First-principles data

r²SCAN+D3(BJ) run on tellurium-I, -1.5% [11-20] uniaxial strain finished: volume = 34 A^3/atom [experimental value: unstrained Te (P3121): volume = 33.94 Å³/atom (diffraction)]